Q: What does PBEsol give for PbHgZnTe3 in I4mm?
A: The volume per atom is 27.9 Å3/atom.

Q: What does PBEsol give for HfSn3O8 in P2 (under 12 GPa pressure)?
A: The volume per atom is 11.2 Å3/atom.

Q: What does r2SCAN give for V4W3 in I4/mmm?
A: The volume per atom is 14.4 Å3/atom.

Q: What does r²SCAN+D3(BJ) give for C12H10Br2ZnN2O4 in P-1?
A: The volume per atom is 11.0 Å3/atom.

Q: What does rVV10 give for C2HCl5 in Pnma (under 1.5 GPa pressure)?
A: The volume per atom is 18.9 Å3/atom.

Q: What does PET-OMat-S (machine-learned potential) give for ordered FeTe0.5Se0.5S in Pm?
A: The volume per atom is 16.7 Å3/atom.

Q: What does PET-OMat-S (machine-learned potential) give for MnPd2Ag in P4/mmm (under 16 GPa pressure)?
A: The volume per atom is 13.9 Å3/atom.

Q: What does PBEsol give for Cu2HfP2 in P-3m1 ((0001) plane strained biaxially by -1%)?
A: The volume per atom is 14.7 Å3/atom.

Q: What does PET-OMAD-S+D3(BJ) (machine-learned potential) give for C28H16S2 in P21/c (under 1.5 GPa pressure)?
A: The volume per atom is 8.7 Å3/atom.
Experiment gives C28H16S2 (P21/c) at ambient pressure a volume of 10.14 Å³/atom (113 K, diffraction).

Task: estimate the EAM (force field) result for Ag9Cu in P4/m.
Answer: volume per atom 16.7 Å3/atom

Q: What does r²SCAN+D3(BJ) give for Ga2ScB3N6 in P-62m?
A: The volume per atom is 13.2 Å3/atom.

Task: estimate the SevenNet-0 (machine-learned potential) result for AuIn5S4Se4 in P-42m.
Answer: volume per atom 27.9 Å3/atom

Task: estimate the AM05 result for TiAg in Pm-3m.
Answer: volume per atom 16.9 Å3/atom
Measurements on TiAg (P4/mmm) find a volume of 17.17 Å³/atom (diffraction).

Task: estimate the MACE-MPA-0 (machine-learned potential) result for Sc6FeAg2 in Amm2 ((010) plane strained biaxially by +0.8%).
Answer: volume per atom 21.0 Å3/atom

Task: estimate the HSE06 result for RbGaAsH in P63mc.
Answer: volume per atom 23.2 Å3/atom

Task: estimate the PBEsol result for Sr2GeO4 in I4/mmm.
Answer: volume per atom 13.0 Å3/atom

Q: What does PBEsol give for MnGaGe in P4/nmm ((001) plane strained biaxially by +2.4%)?
A: The volume per atom is 14.9 Å3/atom.

Q: What does vdW-DF2 give for TiNi3SiGe in P-6m2?
A: The volume per atom is 13.8 Å3/atom.

Q: What does PBEsol give for PbZn2O3 in Immm?
A: The volume per atom is 12.5 Å3/atom.

Q: What does PBEsol give for Ca4Fe4P4CN3 in I4mm?
A: The volume per atom is 13.3 Å3/atom.

Q: What does PBEsol give for Sn2Ta2O7 in C2/m ((001) plane strained biaxially by +2%)?
A: The volume per atom is 14.0 Å3/atom.
Measurements on unstrained Sn2Ta2O7 (Fd-3m) find a volume of 13.04 Å³/atom (diffraction).

Q: What does SOGGA give for Mn2RuIn in F-43m?
A: The volume per atom is 14.3 Å3/atom.

Task: estimate the r2SCAN result for HgScAlSe2Te2 in C2.
Answer: volume per atom 31.5 Å3/atom

Q: What does PBEsol give for TaW5Cr in Fmm2?
A: The volume per atom is 15.3 Å3/atom.

Q: What does PBEsol give for rock-salt InN (under 1 GPa pressure)?
A: The volume per atom is 12.5 Å3/atom.
Experimentally, InN (P63mc) at ambient pressure has a volume of 15.39 Å³/atom (diffraction).

Q: What does PBEsol give for Pb2CdSnSe2S2 in Pm (-0.8% biaxial strain in the (100) plane)?
A: The volume per atom is 24.7 Å3/atom.

Task: estimate the r2SCAN result for Ta4Pd in I4/m.
Answer: volume per atom 17.4 Å3/atom

Task: estimate the r2SCAN result for Cd2OSe in I-42d (under 4 GPa pressure).
Answer: volume per atom 20.7 Å3/atom

Task: estimate the rev-vdW-DF2 result for Cl in C2/m.
Answer: volume per atom 26.6 Å3/atom
As measured, Cl (Cmce) has a volume of 28.86 Å³/atom (113 K, diffraction).

Task: estimate the N12 result for NbMn8Fe3 in P3m1.
Answer: volume per atom 11.2 Å3/atom

Task: estimate the MACE-MPA-0+D3(BJ) (machine-learned potential) result for ordered W0.5Mo0.5S0.5Se1.5 in Pm (+0.8% [010] uniaxial strain).
Answer: volume per atom 20.1 Å3/atom

Q: What does GFN1-xTB (tight binding) give for Pt7Pd in Fm-3m (under 3 GPa pressure)?
A: The volume per atom is 16.9 Å3/atom.